DFT results

AM05 gives AsNi2 (space group Fm-3m, #225) (remark: without LO-TO splitting) a highest Γ-point phonon frequency of 272 cm-1.
GGA-PBEsol gives ordered CsMn2Se1.5S0.5 (space group Amm2, #38) (remark: not the ground state; without LO-TO splitting) a highest Γ-point phonon frequency of 378 cm-1.
PET-MAD-S 1.6 (machine-learned potential) gives RuGe2 (space group C2/m) (remark: without LO-TO splitting) a highest Γ-point phonon frequency of 314 cm-1.
PET-OMat-S (machine-learned potential) predicts that Cu2Ge4MoTi (space group P4mm, #99) (remark: without LO-TO splitting) has a highest Γ-point phonon frequency of 257 cm-1.
PET-OMAD-S+D3(BJ) (machine-learned potential) gives BeSe (space group P4/nmm, #129) (under uniaxial strain of -1% in the [100] direction) (remark: without LO-TO splitting) a highest Γ-point phonon frequency of 626 cm-1. Measurements on BeSe (F-43m) find a highest zone-centre phonon of 501 cm⁻¹ (film, Raman scattering).
r²SCAN predicts that AlHf4N4 (space group I4/m) (at 8 GPa) (remark: without LO-TO splitting) has a highest Γ-point phonon frequency of 579 cm-1.
PET-OMat-S (machine-learned potential) gives As2Ba2MnO2Zn2 (space group I4/mmm, #139) ((001) biaxial strain, ε = -0.5%) (remark: without LO-TO splitting) a highest Γ-point phonon frequency of 422 cm-1.
r²SCAN gives S2Sc2Se (space group Immm, #71) (remark: without LO-TO splitting) a highest Γ-point phonon frequency of 327 cm-1.
rev-vdW-DF2 gives Sb2Se2Te (space group R-3m) (at 3 GPa) (remark: without LO-TO splitting) a highest Γ-point phonon frequency of 196 cm-1.
MACE-MPA-0 (machine-learned potential) predicts that Cu2GeSSe2 (space group Cmc2_1, #36) (+2.4% biaxial (010) strain at constant perpendicular cell length) (remark: without LO-TO splitting) has a highest Γ-point phonon frequency of 272 cm-1.
rVV10 gives ordered TlOCl0.5I0.5 (space group Pmm2, #25) ((001) biaxial strain, ε = +2.4%) (remark: without LO-TO splitting) a highest Γ-point phonon frequency of 469 cm-1.
HSE06 gives BiCoS (space group Pmn2_1, #31) ((010) biaxial strain, ε = +2.25%) (remark: without LO-TO splitting) a highest Γ-point phonon frequency of 328 cm-1.
MACE-MPA-0 (machine-learned potential) predicts that BCuO2 (space group I-42d, #122) (remark: without LO-TO splitting) has a highest Γ-point phonon frequency of 892 cm-1.
HSEsol gives Ag2CdPbTe4 (space group I-42m, #121) (remark: without LO-TO splitting) a highest Γ-point phonon frequency of 155 cm-1.
SevenNet-0+D3(BJ) (machine-learned potential) gives BeCuGaS3 (space group Cm, #8) (keeping the BeCuGaSe3 lattice) (remark: without LO-TO splitting) a highest Γ-point phonon frequency of 501 cm-1.
MACE-MPA-0 (machine-learned potential) gives Al5P4Sb (space group Cm) (on the lattice of Ga5P4Sb) (remark: without LO-TO splitting) a highest Γ-point phonon frequency of 416 cm-1.
GGA-PBEsol gives AgO2Sr (space group P4/mmm, #123) (under uniaxial strain of +0.8% in the [001] direction) (remark: without LO-TO splitting) a highest Γ-point phonon frequency of 566 cm-1.
r²SCAN gives CdHgS2 (space group I-42d) (remark: without LO-TO splitting) a highest Γ-point phonon frequency of 282 cm-1.
r²SCAN predicts that AlSb (space group P6_3/mmc, #194) (+2% biaxial (0001) strain at constant perpendicular cell length) (remark: without LO-TO splitting) has a highest Γ-point phonon frequency of 290 cm-1. When unstrained AlSb (F-43m) is measured, the highest zone-centre phonon is 319 cm⁻¹ (infrared reststrahlen reflectivity).
GGA-PBEsol predicts that BaCa2O6Se (space group R-3, #148) (+2% biaxial (0001) strain at constant perpendicular cell length) (remark: without LO-TO splitting) has a highest Γ-point phonon frequency of 640 cm-1.
SevenNet-0 (machine-learned potential) gives AgAu4Hf (space group C2/m, #12) (remark: without LO-TO splitting) a highest Γ-point phonon frequency of 129 cm-1.
HSE06 predicts that BiTe2Tl (space group R3m, #160) (remark: without LO-TO splitting) has a highest Γ-point phonon frequency of 121 cm-1.
PET-OMat-S (machine-learned potential) predicts that IrNiW2 (space group P4/mmm, #123) (remark: without LO-TO splitting) has a highest Γ-point phonon frequency of 207 cm-1.
r²SCAN predicts that CuY (space group P6_3/mmc, #194) (remark: without LO-TO splitting) has a highest Γ-point phonon frequency of 288 cm-1.
GGA-PBEsol gives NiPRu (space group P-62m, #189) (remark: without LO-TO splitting) a highest Γ-point phonon frequency of 425 cm-1.
GGA-PBEsol gives Ir2VZn (space group P4/mmm, #123) (P = 8 GPa) (remark: without LO-TO splitting) a highest Γ-point phonon frequency of 308 cm-1.
GGA-PBEsol predicts that Hg5MgS2Te4 (space group P3m1, #156) (remark: without LO-TO splitting) has a highest Γ-point phonon frequency of 270 cm-1.
SevenNet-l3i5 (machine-learned potential) gives Zr4CoAg (space group P4/mmm) (remark: without LO-TO splitting) a highest Γ-point phonon frequency of 226 cm-1.
r²SCAN predicts that ordered Sc0.4Ga0.2Al0.4N (space group R3m, #160) (remark: without LO-TO splitting) has a highest Γ-point phonon frequency of 755 cm-1.
GGA-PBEsol gives MgCu5 (space group P-62m) (remark: without LO-TO splitting) a highest Γ-point phonon frequency of 314 cm-1.
PET-OMat-S (machine-learned potential) gives CaCu2GaSi (space group I4mm) (remark: without LO-TO splitting) a highest Γ-point phonon frequency of 307 cm-1.
GGA-PBEsol predicts that MgSe3Sr2 (space group Immm, #71) (remark: without LO-TO splitting) has a highest Γ-point phonon frequency of 210 cm-1.